Simulation summary

When rhombohedral Al2AsSb (R3m) (uniaxially strained by -2% along [11-20]) is calculated with PET-MAD-S 1.6 (machine-learned potential), the volume is 26 Å³ per atom.

When trigonal Ga2CS (P3m1) (+3% isotropic strain within the (0001) plane) is calculated with PET-OMAD-S (machine-learned potential), the volume is 17 Å³ per atom.

When trigonal Re2SSeTe2 (P3m1) is calculated with PBE+D3(BJ), the volume is 20 Å³ per atom.

When trigonal Hg2SSe (P3m1) (-1.2% isotropic strain within the (0001) plane) is calculated with Stillinger-Weber (force field), the volume is 26 Å³ per atom.

When 4H-Ge (P63/mmc) is calculated with DFT-PBEsol, the volume is 23 Å³ per atom. In the lab, Ge (Fd-3m) shows a volume of 22.63 Å³/atom (diffraction).

When trigonal AlW2Ti2C3 (P3m1) is calculated with DFT-r2SCAN, the volume is 12 Å³ per atom.

We ran DFT-PBEsol on NaLiMo2O4 (C2/m) (+1.6% biaxial strain in the (100) plane) and found that its volume is 10 Å³ per atom.

We ran EAM (force field) on WMo (Amm2) (+0.75% uniaxial strain along [010]) and found that its volume is 16 Å³ per atom.

When Pt5AgCu3Al3 (P2/m) (-3% biaxial strain in the (100) plane) is calculated with DFT-PBEsol, the volume is 13 Å³ per atom.

When rhombohedral CaBaF4 (R-3m) (+1.5% isotropic strain within the (11-20) plane) is calculated with DFT-PBE, the volume is 18 Å³ per atom.

We ran PET-MAD-S 1.6 (machine-learned potential) on cubic PbGe (F-43m) and found that its volume is 32 Å³ per atom.

We ran DFT-PBE on Hf2Si3CGe4 (R3m) and found that its volume is 18 Å³ per atom.